Benchmark for C11H5F4NO (P-1)

Volume: lab: 10.76 Å³/atom (295 K, diffraction); 10.37 Å³/atom (93 K, diffraction) | calculated: r²SCAN+rVV10 9.88 Å³/atom